DFT results

When TbB<sub>4</sub> in No. 127 is calculated with BEEF-vdW, the C<sub>33</sub> is 433 GPa, the C<sub>44</sub> is 114 GPa and the C<sub>66</sub> is 133 GPa.
We ran vdW-DF-cx on LiCaAlF<sub>6</sub> (LiCAF) and found that its C<sub>33</sub> is 103 GPa, its C<sub>44</sub> is 49.8 GPa and its C<sub>66</sub> is 38.3 GPa.
When CaZn<sub>2</sub> in No. 74 is calculated with vdW-DF2, the C<sub>33</sub> is 38.6 GPa, the C<sub>44</sub> is 17.3 GPa and the C<sub>66</sub> is 14.8 GPa.
We ran PBE0 on rock-salt PbSe and found that its C<sub>33</sub> is 129 GPa, its C<sub>44</sub> is 19.1 GPa and its C<sub>66</sub> is 19.1 GPa. Measurements on it find a C44 of 15.9 GPa (rock salt, 298 K).
When zircon (ZrSiO<sub>4</sub>) is calculated with LDA, the C<sub>33</sub> is 492 GPa, the C<sub>44</sub> is 108 GPa and the C<sub>66</sub> is 46.7 GPa. Experiment gives it a C33 of 489.6 GPa (zircon), a C44 of 113.6 GPa (zircon, single crystal, set iii of three) and a C66 of 48.5 GPa (zircon, single crystal, set iii of three).
When zinc-blende ZnS in No. 216 is calculated with AM05, the C<sub>33</sub> is 105 GPa, the C<sub>44</sub> is 49.2 GPa and the C<sub>66</sub> is 49.2 GPa. Experimentally, it has a C44 of 46.1 GPa (cubic, 293 K).
We ran HSEsol on spinel CdCr<sub>2</sub>Se<sub>4</sub> and found that its C<sub>33</sub> is 106 GPa, its C<sub>44</sub> is 39.7 GPa and its C<sub>66</sub> is 39.7 GPa.
When rock-salt RbI in Fm-3m is calculated with BEEF-vdW, the C<sub>33</sub> is 23.8 GPa, the C<sub>44</sub> is 3.1 GPa and the C<sub>66</sub> is 3.1 GPa. In the lab, it shows a C44 of 2.92 GPa.
We ran rev-vdW-DF2 on sillenite-type Bi<sub>12</sub>TiO<sub>20</sub> and found that its C<sub>33</sub> is 122 GPa, its C<sub>44</sub> is 24.9 GPa and its C<sub>66</sub> is 24.9 GPa. Experimentally, Bi12TiO20 (I23) has a C44 of 25 GPa (295 K, piezoelectric resonance).
When alunite (KAl<sub>3</sub>(SO<sub>4</sub>)<sub>2</sub>(OH)<sub>6</sub>) is calculated with vdW-DF2, the C<sub>33</sub> is 69.2 GPa, the C<sub>44</sub> is 41.8 GPa and the C<sub>66</sub> is 62.8 GPa.
We ran r2SCAN+D3 on CsCl-type TlBr in Pm-3m and found that its C<sub>33</sub> is 42.7 GPa, its C<sub>44</sub> is 10.4 GPa and its C<sub>66</sub> is 10.4 GPa. When it is measured, the C44 is 7.56 GPa (cubic, single crystal, 293 K).
We ran HSE06+D3 on zincochromite (ZnCr<sub>2</sub>O<sub>4</sub>) and found that its C<sub>33</sub> is 293 GPa, its C<sub>44</sub> is 99.1 GPa and its C<sub>66</sub> is 99.1 GPa.